Q: What does revPBE give for an ultrathin sheet of NbSe2 (niobium diselenide) (remark: without LO-TO splitting)?
A: The maximum zone-center phonon frequency (no LO-TO splitting) is 280 cm-1.

Q: What does r²SCAN give for an ultrathin sheet of ordered TiSe0.25S1.75?
A: The WF is 5.75 eV.

Q: What does PET-OMat-S (machine-learned potential) give for MgCd3Hg3Te7 (R3m)?
A: The B0 is 33 GPa.

Q: What does GGA-PBE give for NiPt (P2) (uniaxially strained by -0.8% along [001])?
A: The unit cell dimension a is 4.579 angstrom, the lattice constant b is 5.393 angstrom, the unit-cell parameter c is 4.593 angstrom, the mass density is 15.67 g/cc, the mean NN distance is 2.626 angstrom and the shortest bond length from Ni to its first coordination sphere is 2.615 angstrom.

Task: estimate the PBE+D3(BJ) result for SbTaCl8 (Cmmm) (pressure: 1 GPa).
Answer: maximum first-shell Ta–neighbour separation r_max 2.384 angstrom and change in cell volume -5.550 %

Q: What does r²SCAN give for Hf3GeO8 (Cmmm)?
A: The cell volume per atom is 10.3 Å³/atom.

Task: estimate the MACE-MPA-0 (machine-learned potential) result for Ni2In3 (P-3m1) ((11-20) plane strained biaxially by +1.5%).
Answer: cell volume per atom 18.6 Å³/atom
As measured, unstrained Ni2In3 (P-3m1) has a volume of 17.65 Å³/atom (diffraction).

Q: What does GGA-PBEsol give for GaAl2 (I4/mmm) (-1.6% uniaxial strain along [100]) (remark: doubtful: the k-mesh, or the interpolation on it, may be too coarse)?
A: The cell volume per atom is 16.5 Å³/atom.

Q: What does GGA-PBEsol give for NiAs-type MgSe (P63/mmc)?
A: The total energy with respect to the NaCl-type structure is 8.60 meV/atom.

Q: What does r²SCAN give for InGe2TaTe8 (Cm) (remark: doubtful: it includes the strain energy of another functional's geometry)?
A: The ΔEf is -0.14 eV/atom.

Q: What does MACE-MPA-0 (machine-learned potential) give for Pb2SnTiO6 (P4mm)?
A: The VRH shear modulus G is 31.40 GPa, the aggregate Young's modulus Y (VRH) is 82.77 GPa, the single-crystal elastic constant C11 is 166.4 GPa, the single-crystal elastic constant C12 is 84.49 GPa, the single-crystal elastic constant C13 is 50.43 GPa and the single-crystal elastic constant C33 is 69.69 GPa.

Q: What does r2SCAN+D3(BJ) give for TaSn3Se8 (P2/m)?
A: The cell volume per atom is 25.8 Å³/atom.

Q: What does SevenNet-l3i5 (machine-learned potential) give for RhCoNi2 (C2/m) (remark: without LO-TO splitting)?
A: The maximum zone-center phonon frequency (no LO-TO splitting) is 328 cm-1.

Task: estimate the r²SCAN result for TiZr3O8 (I4/mmm) (at 6 GPa).
Answer: change in cell volume -2.194 %

Task: estimate the GGA-PBE result for ordered CuS0.6Se0.4 (R3m).
Answer: calculated bandgap 0.00 eV

Q: What does r²SCAN give for ordered Sc0.5In0.5N (P4/mmm) (uniaxially strained by +1% along [001], zero transverse strain)?
A: The calculated bandgap is 0.90 eV.

Task: estimate the GGA-PBE result for SnGeSi4O12 (C2) ((001) plane strained biaxially by -2%).
Answer: cell volume per atom 13.7 Å³/atom

Task: estimate the GGA-PBE result for CsCuO (Cmcm).
Answer: ΔEf -0.98 eV/atom

Q: What does GGA-PBE give for Sr2ZrNbO6 (I4/m) ((100) plane strained biaxially by +2.4%)?
A: The unit-cell parameter c is 8.485 angstrom, the mass density is 5.343 g/cc, the mean NN distance is 2.183 angstrom, the shortest bond length from O to its first coordination sphere is 2.035 angstrom, the maximum first-shell O–neighbour separation r_max is 2.158 angstrom and the relative change in the (100) interplanar spacing is -1.937 %.

Task: estimate the PET-OMAD-S (machine-learned potential) result for ZrSi5Ge6 (Pmm2) (remark: without LO-TO splitting).
Answer: maximum zone-center phonon frequency (no LO-TO splitting) 386 cm-1

Task: estimate the GFN1-xTB (tight binding) result for HfSi5N8 (I-4) (uniaxially strained by -1.6% along [001]).
Answer: cell volume per atom 11.0 Å³/atom

Q: What does PET-OMAD-S (machine-learned potential) give for Rb2InCuCl6 (Fm-3m) (-1.2% biaxial strain in the (001) plane)?
A: The cell volume per atom is 24.7 Å³/atom.

Task: estimate the PW91 result for rock-salt NbC (Fm-3m).
Answer: B0 301 GPa
Experiment gives it a bulk modulus of 281 GPa (powder, synchrotron X-ray diffraction in a diamond anvil cell to 38 GPa).

Task: estimate the GGA-PBE result for L11 PtCu (R-3m) (+2% biaxial strain in the (0001) plane).
Answer: relative change in the (0001) interplanar spacing -1.709 %